Calculated properties

orthorhombic HoO(IO₃) in Pca2₁ by r²SCAN+D4 → formation enthalpy -1.96 eV/atom
cubic silver bismuth sulfide in Fd3̄m by DD-r²SCANH with spin-orbit coupling → calculated band gap Eg 0.84 eV; vs lab value: AgBiS2 (alloy, Fm-3m): band gap 0.98 eV (295 K, UV-Vis-NIR absorption)
orthorhombic Pt₂Au₃Al₁₀ in Immm by r²SCAN, from the optical spectrum → intraband plasma frequency 7.31 eV
rhombohedral potassium tin iodide in R3c by r²SCAN+rVV10 → net magnetic moment μ 0.00 μB per atom
cubic Mg₂RhPt in Fm3̄m by DFT-PBEsol → density ρ 9.68 g/cm³, DOS at the Fermi level 0.35 per eV per atom
CaMnNiGe2 in P4/nmm by DFT-r2SCAN → calculated band gap Eg 0.00 eV
orthorhombic Li₄BaZn in Cmcm by DFT-r2SCAN → density ρ 2.45 g/cm³, E_coh 1.66 eV/atom
Ni2InSbO6 in R3 by r²SCAN+U → highest magnetic moment on any atom 1.69 μB, magnetization 0.00 T, ferromagnetic stabilization energy relative to the lowest competing magnetic order -21 meV per magnetic atom; vs lab value: ordered moment 1.89 μB (trigonal corundum-related Ni3TeO6 type, for Ni, 1.7 K, neutron powder diffraction)
tetragonal BiSbCl₄ in I4 by r²SCAN+rVV10 → volume 28.2 Å³/atom
orthorhombic Ba₂Ag₂Tl in Immm by the learned potential PET-MAD, at its own relaxed structure and not DFT's → MLIP-relaxed volume 31.81 Å³/atom, E_f (MLIP energies, MLIP-relaxed geometries) -0.364 eV/atom, ML-potential decomposition energy (negative if stable, all structures relaxed with the same potential) 39 meV per atom
monoclinic AgPbMgF₅ in C2/c by DFT-r2SCAN (remark: without LO-TO splitting) → highest-frequency Γ mode without LO–TO splitting 545 cm^-1
monoclinic K₂NbO₃(OH) in Pc by DFT-r2SCAN → ε(0) 20.5
tetragonal Ag₂InS₂I in I4̄m2 by r²SCAN+rVV10 → calculated direct band gap 0.53 eV
monoclinic cesium pyrosulfate in Cm by DFT-r2SCAN → volume 22.2 Å³/atom
rhombohedral AuCrTeSe in R3m by r²SCAN+rVV10 → volume 24.8 Å³/atom
rhombohedral sodium indate in R3̄m by DFT-HSE06 → net magnetic moment μ 0.00 μB per atom
hexagonal LaRePdH₉ in P6̄m2 by DFT-PBEsol → density ρ 7.78 g/cm³, DOS at the Fermi level 0.30 per eV per atom
orthorhombic YThS₄Br in Pmm2 by DFT-r2SCAN → hole effective mass in the heaviest direction 21.51 m_0, vertical energy spacing from the valence band edge to the next band below 0.83 eV, smallest vertical gap to the next band up among states near the conduction band edge 0.26 eV, smallest energy separation to the next band among states near the valence band maximum 0.61 eV, r2SCAN-calculated electron mass m*e in the lightest direction of the layer plane 0.25 m_0, largest-to-smallest conduction-band effective mass ratio in the layer plane from r2SCAN 64.9
Rb3PdH3 in P4/mmm by r²SCAN+rVV10 → density ρ 3.63 g/cm³, formation energy with respect to competing phases 3 meV per atom, E_coh 2.27 eV/atom
tetragonal BaMg₂F₆ in P4/mmm by DFT-r2SCAN (remark: without LO-TO splitting) → highest-frequency Γ mode without LO–TO splitting 644 cm^-1
rhombohedral double perovskite lead scandium tantalate by DFT-r2SCAN → volume 13.6 Å³/atom
TlCuHfTe3 in Cmcm by r²SCAN+rVV10 → calculated band gap Eg 0.12 eV
rhombohedral BeB₂O₄ in R3̄ by DFT-HSE06 → calculated band gap Eg 9.61 eV
K2UO4 in I4/mmm by r²SCAN+rVV10 → density ρ 5.15 g/cm³, formation energy with respect to competing phases -62 meV per atom, E_coh 5.62 eV/atom